Calculated properties

Formula  Space group  System  Method  Remark  top zone-centre optical mode [1/cm]  observed
AlFeLa2O6  R-3, no. 148  -  PET-OMat-S (machine-learned potential)  without LO-TO splitting  597  -
Ag3In  P-3m1, no. 164  (0001)-plane biaxial strain: +2.4%, cell clamped out of plane  DFT (PBEsol)  without LO-TO splitting  156  -
Ag3BrS  R32, no. 155  -  DFT (PBEsol)  without LO-TO splitting  291  -
wurtzite MgS  P63mc, no. 186  -  DFT (PBEsol)  without LO-TO splitting  338  MgS (Fm-3m): highest zone-centre phonon = 240 cm⁻¹ (infrared spectroscopy)
InN6Sc5  C2/m, no. 12  -  PET-MAD-S 1.6+D3(BJ) (machine-learned potential)  without LO-TO splitting  664  -
fluorite-type CoSi2  -  (001)-plane biaxial strain: -4.5%, cell clamped out of plane  AM05  without LO-TO splitting  439  -
α-ClCs  -  (111) in-plane biaxial strain of +1.5%  DFT (PBEsol)  without LO-TO splitting  99  ClCs (Pm-3m): highest zone-centre phonon = 101 cm⁻¹ (film, far-infrared transmission)
Al2Ga3InP6  P-4m2, no. 115  -  PET-OMat-S (machine-learned potential)  without LO-TO splitting  451  -
CSi2N4  P21/m  +1% uniaxial strain along [010]  GFN1-xTB (tight binding)  without LO-TO splitting  1097  -
RuSi2  Fm-3m, no. 225  in the unit cell of CoSi2  PET-MAD-S 1.6 (machine-learned potential)  without LO-TO splitting  402  -
willemite-II Si3N4  I-43d  at 4 GPa  WC  without LO-TO splitting  941  Si3N4 (beta, P63/m) at ambient pressure: highest zone-centre phonon = 1045 cm⁻¹ (ceramic, 300 K, micro-Raman)
N2TiW  R-3m, no. 166  -  DFT (PBE)  without LO-TO splitting  559  -
GaSe  -  2D sheet, in-plane εxx = εyy = -1.2%  DFT (PBE)  without LO-TO splitting  305  -
AlO3Sc  Pm-3m, no. 221  -  MACE-MPA-0 (machine-learned potential)  without LO-TO splitting  845  -
Hf2Mo5N7  C2/m, no. 12  -  DFT (PBE)  without LO-TO splitting  597  -
MoNbS2Se2  P3m1, no. 156  -  GFN1-xTB (tight binding)  without LO-TO splitting  355  -
GeTe  -  2D sheet  DFT (PBE)  without LO-TO splitting  197  -
Ga2LiNaSe4  C2221, no. 20  -  PET-OMat-S (machine-learned potential)  without LO-TO splitting  305  -
CuFeO7V2  C2, no. 5  -  SevenNet-l3i5 (machine-learned potential)  without LO-TO splitting  821  -
Hg5Te6Zn  P31m, no. 157  -  Stillinger-Weber (force field)  without LO-TO splitting  250  -
BaCl2O2Sn  P4mm, no. 99  -  MACE-MPA-0 (machine-learned potential)  without LO-TO splitting  480  -
WTi3SSe7  P3m1  -  GFN1-xTB (tight binding)  doubtful: it relaxed to a cell whose proportions differ from the given one's by over 8%; without LO-TO splitting  313  -
Al2As5In2Sb  R3m, no. 160  -  PET-MAD-S 1.6 (machine-learned potential)  without LO-TO splitting  352  -
Co3Fe4Ni  I4/mmm, no. 139  -  DFT (PBE)  without LO-TO splitting  277  -
KNbO3  P4mm  -2.4% biaxial strain in the (001) plane  PBE+D3(BJ)  doubtful: it relaxed to a cell whose proportions differ from the given one's by over 8%; without LO-TO splitting  696  unstrained KNbO3 (orthorhombic perovskite, Amm2): highest zone-centre phonon = 600 cm⁻¹ (ceramic, 300 K, Raman)
MoO5W  Pmma, no. 51  -  PET-OMat-S (machine-learned potential)  without LO-TO splitting  823  -
AgAuO  P4/mmm, no. 123  -  DFT (r2SCAN)  without LO-TO splitting  451  -
As2Ga4PSb  Amm2, no. 38  -  SevenNet-l3i5+D3(BJ) (machine-learned potential)  without LO-TO splitting  329  -
1T-Se2Sn  -  (0001) in-plane biaxial strain of +1%  MACE-MPA-0+D3(BJ) (machine-learned potential)  without LO-TO splitting  208  -
AlGaO3  R3c, no. 161  -  DFT (PBEsol)  without LO-TO splitting  702  -
α-Sn  Fd-3m  -  DFT (PBE)  without LO-TO splitting  180  Sn (alpha (diamond cubic), Fd-3m): highest zone-centre phonon = 196.7 cm⁻¹ (film, 300 K, Raman mapping)
I2Mg  -  2D sheet  PET-OMat-S+D3(BJ) (machine-learned potential)  without LO-TO splitting  288  -